As measured, Fe (Im-3m) has a volume of 11.84 Å³/atom (diffraction). Within EAM (force field), tetragonal Fe (space group I4/mmm) (remark: doubtful) is found to have an average volume per atom of 12 A^3/atom.
orthorhombic In₃Al₃AsSb₅ (space group Pmm2) (+1% biaxial strain in the (001) plane) was studied in MACE-MPA-0+D3(BJ) (machine-learned potential), where its average volume per atom equals 31 A^3/atom.
Within PBEsol, trigonal CuCdGaO₃ (space group P3m1) is found to have an average volume per atom of 11 A^3/atom.
Within SevenNet-l3i5 (machine-learned potential), monoclinic Hf₄PdCd (space group C2/m) is found to have an average volume per atom of 21 A^3/atom.
In the lab, unstrained MnB2 (P6/mmm) shows a volume of 7.93 Å³/atom (diffraction). MnB2 (space group P6/mmm) (-3.6% biaxial strain in the (11-20) plane) was studied in r2SCAN (remark: not the ground state; doubtful), where its average volume per atom equals 7 A^3/atom.
trigonal InGaN₂ (space group P3m1) (-1.5% uniaxial strain along [11-20]) was studied in PBEsol, where its average volume per atom equals 13 A^3/atom.
hexagonal PbZnSe₂ (space group P6̄m2) (at 0.5 GPa) was studied in rev-vdW-DF2, where its average volume per atom equals 30 A^3/atom.
Within LDA, monoclinic NbSiC₂ (space group Cm) is found to have an average volume per atom of 11 A^3/atom.
Within rev-vdW-DF2, orthorhombic MgPbF₄ (space group Pmn2₁) is found to have an average volume per atom of 13 A^3/atom.
Within PBE, monoclinic FeCo₃B₄ (space group Pm) (+0.5% uniaxial strain along [001]) is found to have an average volume per atom of 8 A^3/atom.
orthorhombic GeTaCSn (space group Pmm2) (at 4.5 GPa) was studied in PBEsol, where its average volume per atom equals 18 A^3/atom.
NbMo3Se8 (space group P-6m2) was studied in PBE+D3(BJ), where its average volume per atom equals 20 A^3/atom.